Calculated properties

Calculations on alpha-As2Te3 (C2/m) with HSE yield a calculated smallest direct gap of 0.88 eV. Experimentally, it has a band gap of 1.0 eV (298 K).

Calculations on RhSbP (P21/c) with r²SCAN yield a calculated smallest direct gap of 0.57 eV.

With HSE, we obtain for tantalum dioxyfluoride (P4/mmm) a calculated smallest direct gap of 4.08 eV. In experiments on TaO2F (Pm-3m), the optical gap is 4.1 eV (powder, diffuse reflectance).

Calculations on Tl3SbO4 (P2/c) with HSE yield a calculated smallest direct gap of 1.48 eV.

Calculations on chalcopyrite copper aluminum ditelluride with r²SCAN yield a calculated smallest direct gap of 1.65 eV. Experimentally, it has a band gap of 2.06 eV (approximate).

Calculations on BiBaO2I (P4/nmm) with HSE yield a calculated smallest direct gap of 2.10 eV.

Calculations on GeO(SO4) (C2/c) with HSE yield a calculated smallest direct gap of 5.68 eV.

Calculations on FeAsP3 (P21) with HSE yield a calculated smallest direct gap of 1.75 eV.

Calculations on RaSeS (P-1) with HSE yield a calculated smallest direct gap of 2.14 eV.

With r2SCAN+D4, we obtain for Mo3N2S6 (Amm2) a calculated smallest direct gap of 1.70 eV.

Calculations on orthorhombic germanium selenide with HSE yield a calculated smallest direct gap of 1.40 eV. In the lab, it shows a smallest direct gap of 1.15 eV (single crystal, room-temperature absorption).

With r2SCAN+rVV10, we obtain for YbCs2I2Cl2 (I4/mmm) a calculated smallest direct gap of 1.27 eV.

With HSE, we obtain for rutile tin dioxide (P42/mnm) a calculated smallest direct gap of 2.92 eV. Experimentally, it has a band gap of 3.5 eV (n-type electrode).

Calculations on ordered BaCd0.8Zn1.2O3 (Immm) with HSE yield a calculated smallest direct gap of 2.69 eV.

Calculations on La2PO2 (P-1) with HSE yield a calculated smallest direct gap of 1.45 eV.

Calculations on BeCuTlSe2 (Cccm) with HSE yield a calculated smallest direct gap of 1.56 eV.